Calculated properties

Calculations on Mn1 O3 Se1 in Cc with r²SCAN+U yield a total magnetic moment per atom of 0.00 μB/atom. With r2SCAN, we obtain for B2 VFe a total magnetic moment per atom of 0.40 μB/atom. Measurements on VFe (Pm-3m) find a net moment of 0.41 μB/atom (roughly).